Mn3CoPtNi in #99 by SevenNet-l3i5 (machine-learned potential) -> volume 13 Å³/atom
Al2W5 in #166 by optB88-vdW -> volume 16 Å³/atom
Pb3Ge5Se2Te6 in #8, +1% uniaxial strain along [100] by DFT-PBEsol -> volume 28 Å³/atom
Au2PbSb in #123 by PBEsol+D3(BJ) -> volume 23 Å³/atom
NdRh2Cd in #51 by DFT-r2SCAN -> volume 21 Å³/atom
TiNb2WCo2 in #107, +3% biaxial strain in the (001) plane by DFT-HSE06 -> volume 15 Å³/atom
Au5Ag in #189 by DFT-r2SCAN -> volume 18 Å³/atom
CaTiPb2O6 in #99, +1.5% biaxial strain in the (001) plane by PET-OMat-S (machine-learned potential) (remark: doubtful: it relaxed to a cell whose proportions differ from the given one's by over 8%) -> volume 15 Å³/atom
Sb4TeSe3Br4 in #156 by HSE06+D3 -> volume 31 Å³/atom
Ga in #205 by DFT (LDA) -> volume 18 Å³/atom [experiment: Ga (Cmcm): volume = 18.63 Å³/atom (220 K, diffraction)]
HfZrTi2C2N2 in #12 by DFT-HSE06 -> volume 11 Å³/atom
ZrPtS4 in #10, +1% biaxial strain in the (100) plane by MACE-MPA-0+D3(BJ) (machine-learned potential) -> volume 21 Å³/atom